HfZrTi2Si8 in Cm, +0.8% biaxial strain in the (001) plane | DFT (PBE) | density of states within about 0.4 eV of the Fermi level 0.288 states/eV per atom | energy relative to the unstrained cell 1.865 meV/atom | mean in-plane stress, positive in tension 2.456 GPa
CoFeNi2 in P4mm | DFT (PBE) | density 8.677 g/cm³ | mean distance to the nearest neighbour 2.477 Å | lattice constant a 2.489 Å | lattice constant c 7.172 Å | mean distance from the Co site to its 12 nearest neighbours 2.505 Å
Sn4Ge7Si in No. 156, (0001) biaxial strain, ε = +1.6% | DFT-LDA | lattice constant a 4.199 Å | lattice constant c 20.54 Å | density 5.355 g/cm³ | mean distance to the nearest neighbour 2.534 Å | shortest distance from Sn to its first shell of neighbours 2.592 Å | longest distance from Sn to its first shell of neighbours 2.718 Å
Hg2Mn3VO8 in No. 2 | r2SCAN meta-GGA | largest spin moment on one atom 4.420 μB
ordered PbSe0.5Te0.5 in No. 166, lattice parameters set to Hg2SeTe values | DFT (PBEsol) (remark: doubtful) | density of states within about 0.2 eV of the Fermi level 0.010 states/eV per atom
α-NiS in No. 194, (0001) biaxial strain, ε = -1% | DFT-LDA | calculated band gap 0.00 eV [measured: unstrained NiS (hexagonal NiAs-type, low-temperature phase, P63/mmc): band gap = 0.15 eV (single crystal, optical reflectivity)]
rocksalt TaC | DFT (PBEsol) | density of states within about 0.2 eV of the Fermi level 0.312 states/eV per atom | mean Fermi velocity 9.611 10⁵ m/s | shear modulus (Hill average) 231.6 GPa | Young's modulus (Hill average) 567.8 GPa | elastic constant C11 779.6 GPa | elastic constant C12 128.3 GPa [measured: shear modulus = 220 GPa (B1, 300 K), Young's modulus = 560 GPa, C11 = 550 GPa (B1, single crystal, neutron data), C12 = 150 GPa (B1, single crystal, neutron data)]
InGaPAs in Pm, +3% biaxial strain in the (100) plane, other dimensions held | r2SCAN meta-GGA | energy relative to the unstrained cell 21.62 meV/atom | mean in-plane stress, positive in tension 4.484 GPa
Fe3Al in P63/mmc, at 12 GPa | revTPSS | calculated band gap 0.00 eV [measured: Fe3Al (Fm-3m) at ambient pressure: band gap = 0 eV (metallic, no gap)]
BiSbSTe2 in No. 160, (0001) biaxial strain, ε = +2% | r²SCAN+D4 | volume 31.2 Å³ per atom
Sb2MnO5 in No. 36 | PBE+U | largest spin moment on one atom 4.550 μB
Bi2Te2S in No. 166, (0001) biaxial strain, ε = +3.6% | PBEsol+D3(BJ) | energy relative to the unstrained cell 17.04 meV/atom | mean in-plane stress, positive in tension 2.504 GPa
Si4C3Ge in No. 156 | rVV10 | volume 13.7 Å³ per atom
Sn2S3Se in Cm, +1.5% biaxial strain in the (100) plane, other dimensions held | HSE06@PBE | calculated band gap 1.65 eV
Ca2ScNbO6 in No. 123, under an applied pressure of 4.5 GPa | GW (G0W0 from PBE) | calculated band gap 2.80 eV
MnFePtNi5 in P4/mmm | WC | net moment 1.20 μB per atom
CO2 in No. 15 | PBE0@PBE | calculated band gap 10.04 eV
MgSnCSe in No. 160, uniaxially strained by -0.8% along [11-20] | rSCAN | energy relative to the unstrained cell 0.342 meV/atom | uniaxial stress, positive in tension -0.648 GPa
TiO2 in No. 166 | DFT (PBE) | mean electron mass 0.96 electron masses [measured: TiO2 (anatase, I41/amd): electron mass = 1 m_e (single crystal)]
NaSnP in No. 186 | AM05 | mean electron mass 0.28 electron masses
Ga2AlBAs4 in No. 6, uniaxially strained by +1.5% along [100] | revPBE+D3(BJ) | hole mass (harmonic mean over directions) 0.113 m_e
WMoS2Se2 in No. 164, +1% strain along [1-100], no Poisson relaxation | DFT (PBEsol) (remark: doubtful) | mean electron mass 0.71 electron masses
SrInCrO4 in No. 107 | DFT (PBEsol) (remark: not the ground state) | volume 12.2 Å³ per atom
PdNi3GeSi in No. 51 | PET-OMat-S (machine-learned potential) (remark: without LO-TO splitting) | top optical phonon 398 cm⁻¹
PtAuNi2Si2 in No. 156 | r2SCAN meta-GGA | density of states within about 0.2 eV of the Fermi level 0.368 states/eV per atom
HfZrNbS6 in No. 156 | PBE+D3(BJ) | volume 20.5 Å³ per atom
Sc2MgO4 in R3m, at 5 GPa | SevenNet-l3i5 (machine-learned potential) | volume 12.1 Å³ per atom
LaBiFe2O6 in No. 155 | r2SCAN meta-GGA | net moment 0.87 μB per atom
CuAl2-type FeSn2, opposite spins on successive (100) layers | DFT (PBEsol) | density 8.938 g/cm³ | mean distance to the nearest neighbour 2.708 Å
LiMg in No. 123 | PET-OMAD-S (machine-learned potential) (remark: doubtful) | bulk modulus 25 GPa
SiO2 in C2221, +3% uniaxial strain along [001] | PET-OMAD-S (machine-learned potential) | volume 15.8 Å³ per atom [measured: unstrained SiO2 (C2221): volume = 15.08 Å³/atom (diffraction)]
SnGe7 in Cm | DFT (PBEsol) | lattice constant a 13.56 Å | lattice constant b 4.087 Å | lattice constant c 7.095 Å | density 5.378 g/cm³ | mean distance to the nearest neighbour 2.472 Å | β of the conventional cell 99.97 °